Calculated properties

Within revPBE, the cobalt nickel silicide CoNiSi2 (space group No. 4) (under uniaxial strain of -2% in the [100] direction) is found to have a calculated electronic band gap of 0.00 eV.
cubic diamond (carbon) was studied in DFT-PBE, where its calculated electronic band gap equals 4.12 eV. As measured, it has a band gap of 5.4 eV (diamond, 300 K).
the indium gallium phosphide InGaP2 (space group No. 156) was studied in r²SCAN0, where its calculated electronic band gap equals 2.16 eV. In experiments on InGaP2 (phase not stated), the band gap is 1.86 eV (lattice-matched to GaAs; varies with ordering).
Within HSE06@PBE, B3 aluminum antimonide (biaxial ε∥ = +2%, (111) plane) is found to have a calculated electronic band gap of 1.40 eV. Experiment gives unstrained AlSb (F-43m) a band gap of 1.6 eV (300 K).
the lithium niobium osmium nitride Li2NbOsN6 (space group No. 148) was studied in DFT-PBEsol, where its calculated electronic band gap equals 0.00 eV.
Within PBE+D3(BJ), AlIn2As2Sb (space group No. 44) is found to have a calculated electronic band gap of 0.00 eV.
Within HSE06@PBE, rubidium chloride (space group No. 194) is found to have a calculated electronic band gap of 5.77 eV. As measured, RbCl (NaCl type, Fm-3m) has a band gap of 8.2 eV.
SnCdTe2 (space group P-6m2) was studied in PBE+D3(BJ), where its calculated electronic band gap equals 0.00 eV.
Within DFT-r2SCAN, W3Re (space group P2/m) (+1% biaxial strain in the (001) plane) is found to have a calculated electronic band gap of 0.00 eV. When unstrained W3Re (A15, Pm-3n) is measured, the band gap is 0 eV (a metal, no gap).
Within PW91, Ag3Cu3Sn2 (space group Pmm2) is found to have a calculated electronic band gap of 0.00 eV.
Sn4SiGe5 (space group No. 44) (under uniaxial strain of +1.5% in the [010] direction) was studied in DFT-r2SCAN, where its calculated electronic band gap equals 0.00 eV.
TlI-type tin(II) sulfide (under uniaxial strain of +2.4% in the [001] direction) was studied in revPBE, where its calculated electronic band gap equals 0.46 eV. In the lab, unstrained SnS (orthorhombic, Pnma) shows a band gap of 1.08 eV.
the Mg-Cu-Sn compound MgCu4Sn (space group No. 216) (at 8 GPa) was studied in DFT-PBEsol, where its calculated electronic band gap equals 0.00 eV.
Within DFT-r2SCAN, cubic ScPb2TaO6 (space group Fm-3m) is found to have a calculated electronic band gap of 3.04 eV.
the lanthanum scandium aluminum oxide La2ScAlO6 (space group No. 123) (at 2.5 GPa) was studied in HSE03, where its calculated electronic band gap equals 4.10 eV.
GaBS2 (space group No. 187) was studied in HSE06@PBE, where its calculated electronic band gap equals 2.09 eV.
antifluorite potassium selenide (biaxial ε∥ = +3%, (001) plane) was studied in GW (G0W0 from PBE), where its calculated electronic band gap equals 3.69 eV.
Sn4S7Se (space group No. 156) was studied in r²SCAN+D3(BJ), where its calculated electronic band gap equals 0.84 eV.
molybdic oxide (space group No. 63) (applied [100]–[001] shear of +2.4%) was studied in rev-vdW-DF2 (remark: doubtful: the gap is so narrow that the bands may be crossed or inverted), where its calculated electronic band gap equals 0.05 eV. Measurements on MoO3 (Pnma) find a band gap of 3.1 eV (n-type).
Within HSE06@PBE, epsilon-indium monoselenide is found to have a calculated electronic band gap of 0.89 eV. As measured, InSe (P-6m2) has a band gap of 1.31 eV (4 K, near-band-edge photoluminescence peak).
the copper nickel oxide Cu2NiO3 (space group No. 131) (+2.4% axial strain along [110] at fixed cross-section) was studied in DFT-PBE, where its calculated electronic band gap equals 0.00 eV.
Within GW (G0W0 from PBE), wurtzite ZnTe (space group P63mc) (at 6 GPa) is found to have a calculated electronic band gap of 2.55 eV. Experimentally, ZnTe (P63mc) has a band gap of 2.3 eV (nanostructure, micro-photoluminescence of single nanowires at room temperature).
Within DFT-PBE, BaTiO3 (space group Amm2) (+4.5% uniaxial strain along [100], other dimensions held) is found to have a calculated electronic band gap of 2.27 eV. As measured, BaTiO3 (perovskite) has a band gap of 3.2 eV (approximate, undoped).
the barium strontium manganese oxide BaSrMn2O6 (space group No. 187) (+2.4% axial strain along [1-100] at fixed cross-section) was studied in DFT-PBE (remark: not the ground state), where its calculated electronic band gap equals 0.29 eV.